First-principles data

[GGA-PBEsol] monoclinic GaIn2Sr6Si3 (C2): compression modulus = 38 GPa
[GGA-PBEsol] orthorhombic Y4NS3 (Cmmm): electronic density of states near the Fermi level (within about 0.2 eV) = 0.321 states/eV per atom, shear modulus (VRH average) = 70.03 GPa, E_Hill = 173.4 GPa, Hill-averaged Poisson ratio = 0.238, longitudinal acoustic velocity (polycrystalline average) = 6.312 km s⁻¹, transverse elastic wave velocity in the polycrystal = 3.699 km s⁻¹
[MACE-MPA-0 (machine-learned potential)] tetragonal InTi3 (I4/mmm), -1% uniaxial strain parallel to [001]: V/N = 18 Å³ per atom
[SCAN+rVV10] trigonal Sn2AgPd2 (P3m1) (remark: doubtful: it includes the strain energy of another functional's geometry): formation energy from the elements = -0.4 eV per atom
[HSE06 hybrid DFT] orthorhombic AgIrCaBaN (Imma), (001) biaxial strain, ε = -1%: lowest optical phonon frequency at Γ (imaginary shown as negative) = 14.25 cm^-1
[DFT-LDA] TiSi5Mo2Ru4 (I4/mmm): electronic density of states near the Fermi level (within about 0.4 eV) = 0.499 states/eV per atom
[GAM] hexagonal Al3RhY3Ge2 (P-62m): formation energy from the elements = -0.6 eV per atom
[PBEsol+SOC] CoCuAl2 (Fm-3m), on the lattice of IrCuAl2 (remark: doubtful): magnetization M = 0.0 Bohr magnetons per atom
[r2SCAN meta-GGA] tetragonal Zn2Hg2Se3Te (P-4m2) (remark: without LO-TO splitting): ω_max(Γ) = 203 cm^-1
[r2SCAN meta-GGA] orthorhombic CuNiScLa (Amm2): electronic density of states near the Fermi level (within about 0.2 eV) = 0.767 states/eV per atom, orientationally averaged unscreened plasma frequency = 3.516 eV, orientationally averaged ρλ figure of merit = 15.12 10⁻¹⁶ Ω m²
[HSE06 hybrid DFT] hexagonal Ag3Ni2La (P6/mmm) (remark: without LO-TO splitting): ω_max(Γ) = 253 cm^-1
[r2SCAN meta-GGA] HfNb2N (P4/nmm): lowest optical phonon frequency at Γ (imaginary shown as negative) = 69.84 cm^-1
[HSE06 hybrid DFT] trigonal ZnHg2CdTe4 (P3m1): formation energy from the elements = -0.4 eV per atom
[N12-SX] cubic aluminium antimonide (F-43m), (110) biaxial strain, ε = +0.8%: computed minimum vertical band gap = 2.250 eV [expt.: unstrained AlSb (F-43m): smallest direct gap = 2.22 eV]
[GGA-PBEsol] TiCu3 (Fm-3m): compression modulus = 161 GPa
[r2SCAN meta-GGA] ZrTiPt (Imma): electronic density of states near the Fermi level (within about 0.2 eV) = 0.848 states/eV per atom, orientationally averaged unscreened plasma frequency = 3.265 eV, orientationally averaged ρλ figure of merit = 14.54 10⁻¹⁶ Ω m²
[HSE12] trigonal ZrCu2P2 (P-3m1) (remark: without LO-TO splitting): ω_max(Γ) = 346 cm^-1
[HSE06 hybrid DFT] monoclinic SnGa2Al2As2Se (C2): V/N = 25 Å³ per atom
[SCAN+rVV10] monoclinic Zn4MgSe2STe2 (Cm) (remark: doubtful: it includes the strain energy of another functional's geometry): ΔH_mix relative to MgZn4Se3Te2 (Cm) and MgZn4S3Te2 (Cm) = 2.190 meV/atom
[r2SCAN+rVV10] AlFe2B2 MAB phase: electronic density of states near the Fermi level (within about 0.2 eV) = 0.141 states/eV per atom, spin polarisation near the Fermi level = 64.68 %, maximum local spin moment = 1.602 μ_B [expt.: ordered moment = 1.3 μB (for Fe, 8 K, neutron powder diffraction)]
[GGA-PBEsol] NbRuIrCu (Pmmm): formation energy from the elements = -0.2 eV per atom
[HSE12] monoclinic SnPbSr2O6 (P2_1/c), pressurized to 8 GPa: computed minimum vertical band gap = 3.168 eV
[HSE06 hybrid DFT] trigonal Al2LaGe2 (P-3m1): computed band gap = 0.0 eV [expt.: band gap = 0 eV (a metal, no gap)]
[PET-OMAD-S+D3(BJ) (machine-learned potential)] orthorhombic ZnSiPAs (I2_12_12_1): V/N = 19 Å³ per atom
[r2SCAN meta-GGA] rhombohedral Al2In2As3P (R3m) (remark: without LO-TO splitting): ω_max(Γ) = 373 cm^-1
[r2SCAN+D3(BJ)] trigonal Ca2H3Br (P-3m1): static dielectric constant = 13
[HSE06 hybrid DFT] MgSc2Hf (P4/mmm): V/N = 24 Å³ per atom
[HSE06 hybrid DFT] orthorhombic Sc2SiGe (Amm2), [010]–[001] shear strain: +3.38%: electronic density of states near the Fermi level (within about 0.2 eV) = 0.395 states/eV per atom, mean carrier speed at the Fermi energy = 5.680 10⁵ m/s, total energy per atom referenced to zero strain = 3.851 meV/atom, shear stress component = 2.009 GPa
[revPBE0] tetragonal Ga3NP2 (I-4m2), -1% uniaxial strain parallel to [001]: computed band gap = 1.9 eV
[CHGNet 0.3.0 (machine-learned potential)] CaTe (P63/mmc): V/N = 33 Å³ per atom [expt.: CaTe (Fm-3m): volume = 31.93 Å³/atom (diffraction)]
[Vashishta (force field)] alpha-quartz silicon(IV) oxide (P3_221), (0001) biaxial strain, ε = +1%: total energy per atom referenced to zero strain = 0.586 meV/atom, average in-plane normal stress (+ tensile, − compressive) = 0.731 GPa
[PBEsol+D3(BJ)-ATM] CsRbTe (P4/nmm), +3% biaxial strain in the (001) plane: V/N = 52 Å³ per atom